Simulation summary

formula	symmetry	case	functional	remark	result	experiment
Y$_2$MnSi$_2$	C2/m, no. 12	neutral silicon vacancy (next to 3 Mn, 1 Si and 5 Y), 30-atom supercell	PBEsol	-	density of electronic states g(E) within roughly 0.4 eV on either side of the Fermi level 0.761 states/eV per atom; M$_{tot}$ per cell 0.009 μ_B; largest local magnetic moment (spin contribution) 2.929 μ_B	-
BaAu$_3$Si	R3, no. 146	neutral gold vacancy, 35-atom host supercell, chemical potentials taken from the elemental phases	PBEsol	-	defect formation energy 0.51 eV	-
Na2Li2RuO4	C2/m	Zn substituting for Li, 1 in 6	HSE06	not the ground state	calculated E$_{LUMO}$ − E$_{HOMO}$ 0.578 eV; M$_{tot}$ per cell 5 μ_B; largest local magnetic moment (spin contribution) 1.268 μ_B	-
Sc$_6$RuP$_2$ (10-10) surface	P-62m, no. 189	film thickness 6.2 Å	r2SCAN+rVV10+SOC	-	density of electronic states g(E) within roughly 0.2 eV on either side of the Fermi level 1.105 states/eV per atom	-
Mn$_3$Co$_2$ (110) surface	C2/m, no. 12	film thickness 8.8 Å	MEAM (force field)	-	surface energy 1.83 J/m²	-
In$_3$Al$_2$Sb$_5$ (11-20) surface	R3m, no. 160	film thickness 9.0 Å	optB86b-vdW	doubtful: it includes the strain energy of another functional's geometry	surface energy 0.54 J/m²	-
Au$_4$In$_2$Sb	R-3m, no. 166	-	PBEsol	-	formation energy from the elements -0.05 eV per atom	-
Al$_2$BAs$_3$ (010) surface	Imm2, no. 44	film thickness 11.4 Å	LDA	-	IP 4.64 eV	-
WMoS$_3$Se	P-1, no. 2	-	r2SCAN+D3(BJ)	-	lattice parameter along the a axis 3.200 Å; cell parameter along the b axis 5.541 Å; length of lattice vector c 12.98 Å	-
Fe$_3$Pt (100) surface	I4/mmm, no. 139	film thickness 7.3 Å	HSE06	doubtful: the run may have ended in a false, metastable or unconverged electronic or spin state	density of electronic states g(E) within roughly 0.2 eV on either side of the Fermi level 0.246 states/eV per atom; spin polarisation of the electronic states near the Fermi level -14.18 %; largest local magnetic moment (spin contribution) 3.415 μ_B	-
NbRhNi$_2$ (100) surface	Pmmn, no. 59	film thickness 8.5 Å	r2SCAN	-	density of electronic states g(E) within roughly 0.2 eV on either side of the Fermi level 0.853 states/eV per atom	-
Co$_5$Ge$_3$	P6$_3$/mcm, no. 193	-	PET-OMat-S (machine-learned potential)	-	arithmetic mean of the Voigt and Reuss shear moduli 33.57 GPa; VRH-averaged elastic modulus E 93.66 GPa; C$_{11}$ 234.5 GPa; C$_{12}$ 146.1 GPa; C$_{13}$ 74.73 GPa; C$_{33}$ 278.2 GPa	-
Ga$_3$Al$_4$P$_6$As	R3m, no. 160	substitutional lead on the gallium site (next to 4 P), substitution level 1/9	M11	doubtful: the step to a band edge, which was taken from another method's bands, may not hold here	calculated E$_{LUMO}$ − E$_{HOMO}$ 4.150 eV	-
Ba2CuSi2O7	P-421m	-	HSE06	-	lattice parameter along the a axis 8.316 Å; length of lattice vector c 5.308 Å; calculated density 4.581 g/cm³; mean nearest-neighbour distance 1.819 Å; average nearest-neighbor distance around Ba (CN = 8) 2.815 Å	a = 8.284, c = 5.313 Å (diffraction)
Cs2PbTe2	C2/c	I substituting for Te, 1 in 12	r2SCAN+rVV10	-	M$_{tot}$ per cell 1 μ_B; largest local magnetic moment (spin contribution) 0.274 μ_B	-
YHBrI	-	neutral Y vacancy in a sheet, 36-atom cell	r2SCAN	-	calculated widest band gap in the vicinity of the Fermi level 2.153 eV; calculated E$_{LUMO}$ − E$_{HOMO}$ 0.896 eV	-
LaPt2ZnSi	P4/nmm	Al substituting for Zn, 12.5% Al	optB88-vdW	-	density of electronic states g(E) within roughly 0.4 eV on either side of the Fermi level 0.675 states/eV per atom	-
RbTl2Tb3S6	C2/m	-	PBEsol	-	calculated E$_g$ 0.17 eV	-
RbVN$_2$	Fd-3m, no. 227	substitutional arsenic on the nitrogen site, substitution level 1/16	r2SCAN0	-	calculated widest band gap in the vicinity of the Fermi level 1.609 eV; calculated E$_{LUMO}$ − E$_{HOMO}$ 1.609 eV	-
SrMnF$_6$	R-3m, no. 166	substitutional sulfur on the fluorine site, substitution level 1/24	r2SCAN	doubtful: the run may have ended in a false, metastable or unconverged electronic or spin state	substitution energy E$_{sub}$ 5.34 eV	-
HfCu$_4$Al	F-43m, no. 216	neutral copper-on-hafnium antisite defect, 48-atom host supercell, chemical potentials taken from the elemental phases	OFR2	doubtful: it includes the strain energy of another functional's geometry	defect formation energy 0.46 eV	-
Ti$_2$V$_2$Si$_2$C	Cm, no. 8	-	SG4	doubtful: it includes the strain energy of another functional's geometry	formation energy from the elements -0.56 eV per atom	-
SrCo$_2$Zn$_3$	P6/mmm, no. 191	-	PBEsol	-	largest local magnetic moment (spin contribution) 0.875 μ_B	-
InGa2Te3	C2/m	sheet, 1 layer	vdW-DF-cx	doubtful: it includes the strain energy of another functional's geometry	formation energy from the elements -0.23 eV per atom	-
L12 Fe$_3$Ge	-	substitutional gallium on the iron site, substitution level 1/24	PBEsol+DMFT	-	largest persistent d-electron local moment in the paramagnet 1.756 μ_B; highest instantaneous on-site magnetic moment of the d electrons 2.283 μ_B	-
Ni$_3$Si$_4$	R-3m, no. 166	substitutional germanium on the silicon site (6-fold site), substitution level 1/16	r2SCAN	-	substitution energy E$_{sub}$ 0.27 eV	-
ScZr2In3	Cmmm	Ta substituting for Sc, 1 in 6	rev-vdW-DF2	-	density of electronic states g(E) within roughly 0.4 eV on either side of the Fermi level 0.769 states/eV per atom	-
Co2TeO3Cl2	P21/m	-	rVV10	doubtful: it relaxed to a cell whose proportions differ from the given one's by over 8%	largest local magnetic moment (spin contribution) 2.488 μ_B	-
TiHf$_2$NbO$_8$ (100) surface	Cmmm, no. 65	film thickness 10.1 Å	optB88-vdW	-	density of electronic states g(E) within roughly 0.2 eV on either side of the Fermi level 0.271 states/eV per atom; spin polarisation of the electronic states near the Fermi level 85.02 %; largest local magnetic moment (spin contribution) 0.804 μ_B	-
HfTa$_2$Al$_2$	P4/mbm, no. 127	-	r2SCAN	-	formation energy from the elements -0.29 eV per atom	-
Ba$_2$SrCa	P4mm, no. 99	substitutional cesium on the barium site (next to 8 Ba, 4 Ca and 2 Sr), substitution level 1/16	PBEsol	-	density of electronic states g(E) within roughly 0.4 eV on either side of the Fermi level 1.397 states/eV per atom	-
Fe2Au4Pd3	C2/m	-	BLYP	doubtful: it includes the strain energy of another functional's geometry	formation energy from the elements 0.05 eV per atom	-